When TaNb2N3 (P2_1/m) is calculated with PET-OMat-S (machine-learned potential), the mean atomic volume is 11 Å3/atom.

We ran GGA-PBEsol on a sheet of GeO and found that its average nearest-neighbor distance is 2.070 Å, its z_max − z_min of the atomic positions is 2.100 Å, its unit cell dimension a is 3.567 Å and its average distance from the Ge site to its 4 nearest neighbors is 2.070 Å.

When MnCoNi6 (P4/mmm) is calculated with GGA-PBE, the unit cell dimension a is 3.544 Å, the c-axis length is 7.120 Å, the theoretical density is 8.652 g/cc and the average nearest-neighbor distance is 2.488 Å.

When wurtzite ZnS (under biaxial strain of +0.75% in the (10-10) plane) is calculated with PBEsol+D3, the conduction-band effective mass is 0.17 m_0. In experiments on unstrained ZnS (P63mc), the electron mass is 0.28 m_e (experimental value quoted from Madelung's 1992 compilation).

When GeSi3 (P3m1) (at 1 GPa) is calculated with revPBE (remark: without LO-TO splitting), the highest optical phonon frequency at Γ is 483 cm-1. Measurements on Si0.75Ge0.25 (diamond-type random alloy, Fd-3m) find a highest zone-centre phonon of 502 cm⁻¹ (film, 300 K, Raman scattering).

When Ca2LuNi3O7 (Pmmm) is calculated with PBE+U, the calculated band gap on the k-point mesh, which may exceed the true gap (0 if below 0.1 eV) is 0.00 eV.

When NiMo2 (I4/mmm) is calculated with GGA-PBEsol, the calculated bandgap energy is 0.0 eV.

When HfZn2Ge (P4/mmm) is calculated with r2SCAN meta-GGA, the calculated bandgap energy is 0.0 eV.

When Hf2ZrS6 (C2/m) (under biaxial strain of -1% in the (001) plane) is calculated with PBE+D3(BJ), the hole eff. mass (directional harmonic avg.) is 0.626 m_0, the E_strain is 2.446 meV/atom and the mean in-plane stress σ_∥ (positive = tensile) is -1.740 GPa.

When BaPbHf2O6 (P4/mmm) (-1.6% biaxial strain in the (001) plane) is calculated with PET-OMAD-S (machine-learned potential), the mean atomic volume is 14 Å3/atom.

We ran SevenNet-l3i5 (machine-learned potential) on Sn3GeSi2 (P3m1) and found that its Voigt–Reuss–Hill shear modulus is 21.69 GPa, its E_VRH is 56.59 GPa, its single-crystal elastic constant C11 is 77.99 GPa, its single-crystal elastic constant C12 is 31.60 GPa, its single-crystal elastic constant C13 is 31.92 GPa and its single-crystal elastic constant C33 is 87.24 GPa.

We ran r2SCAN meta-GGA on CsW3Cl9 (P-3) (-0.8% biaxial strain in the (0001) plane) and found that its E_strain is 0.468 meV/atom and its mean in-plane stress σ_∥ (positive = tensile) is -0.207 GPa.

When 3C-SiC (F-43m) is calculated with HSE06 hybrid DFT, the calculated minimum direct band gap is 5.755 eV. As measured, SiC (F-43m) has a smallest direct gap of 6.0 eV (3C, 298 K).

When SnSi7 (Pm) is calculated with GGA-PBE, the unit cell dimension a is 7.934 Å, the unit-cell parameter b is 3.963 Å, the c-axis length is 11.90 Å, the theoretical density is 2.966 g/cc, the average nearest-neighbor distance is 2.394 Å and the interaxial angle β in the conventional cell is 109.4 degrees.

When InAlO3 (P6_3/mmc) is calculated with HSE06@PBE, the calculated bandgap energy is 4.0 eV.

When TiPtPd2Si4 (Pm) is calculated with PET-OMAD-S (machine-learned potential), the Voigt–Reuss–Hill shear modulus is 55.47 GPa and the E_VRH is 148.9 GPa.

We ran GGA-PBE on Rb3NbO8 (I-42m) and found that its conduction-band effective mass is 2.26 m_0.

We ran GGA-PBE on Ga2AlAs3 (P3m1) and found that its theoretical density is 4.574 g/cc, its average nearest-neighbor distance is 2.484 Å, its unit cell dimension a is 4.062 Å, its c-axis length is 9.940 Å and its average distance from the As site to its 4 nearest neighbors is 2.487 Å.

We ran GGA-PBE on Tl3ClBr2 (P-6m2) (under biaxial strain of -2.4% in the (0001) plane) and found that its hole eff. mass (directional harmonic avg.) is 0.420 m_0, its E_strain is 3.032 meV/atom and its mean in-plane stress σ_∥ (positive = tensile) is -0.520 GPa.

We ran GGA-PBEsol on LaNi2Ge2 (I4/mmm) and found that its unit cell dimension a is 4.158 Å, its c-axis length is 9.764 Å, its theoretical density is 7.899 g/cc and its average nearest-neighbor distance is 2.532 Å. Experimentally, it has a = 4.187, c = 9.918 Å (CeAl2Ga2 type).

When Pd2NiCd (Pmm2) (spins alternating (001) planes) is calculated with DFT-LDA, the magnetic moment per atom is 0.0 μB per atom.

When K2HgO2 (I4/mmm) (-1% [110] uniaxial strain) is calculated with PET-OMat-S (machine-learned potential), the E_strain is 0.262 meV/atom and the uniaxial stress σ (positive in tension) is -0.377 GPa.

We ran DFT-LDA on a two-dimensional crystal of InGaTe2 (remark: doubtful) and found that its E_vac − E_VBM is 5.5 eV.

When MnFeNi2 (P4/mmm) is calculated with RPBE, the electronic density of states near the Fermi level (within about 0.4 eV) is 0.961 states/eV per atom and the max. atomic spin moment m_s is 3.189 μB.

When La2YLuO6 (P3m1) is calculated with GGA-PBE, the formation energy is -3.5 eV atom⁻¹.

We ran GGA-PBEsol on ScInSe3 (Cm) and found that its conduction-band effective mass is 0.16 m_0.

When simple cubic Se (Pm-3m) is calculated with PET-OMat-S (machine-learned potential), the incompressibility is 56 GPa. In experiments on Se (P3121), the bulk modulus is 7.9 GPa (298 K, isothermal, crystalline).

When InSb (P4/mmm) (starting from the P4/mmm structure) is calculated with r2SCAN meta-GGA, the mean atomic volume is 28 Å3/atom. In experiments on InSb (F-43m), the volume is 33.85 Å³/atom (diffraction).

We ran r2SCAN+rVV10 on Mo4FeCoB4 (P4/m) (under biaxial strain of +1% in the (110) plane) and found that its magnetic moment per atom is 0.4 μB per atom.

We ran r2SCAN meta-GGA on a sheet of ZnO and found that its E_vac − E_VBM is 4.8 eV.

When Sr2Pd2Zn (C2/c) is calculated with MACE-MPA-0 (machine-learned potential), the formation energy is -0.6 eV atom⁻¹.

When In4AlPAs4 (Cm) is calculated with HSE06@PBE, the calculated bandgap energy is 0.8 eV.